beta-PdCu
functional: LDA
mean atomic volume: 12.6 Å^3/atom
expt.: volume 13.34 Å³/atom (diffraction)

Cs2Sn2Br3I3 in Pmmm, No. 47, -0.75% biaxial strain in the (001) plane
functional: LDA
mean atomic volume: 40.5 Å^3/atom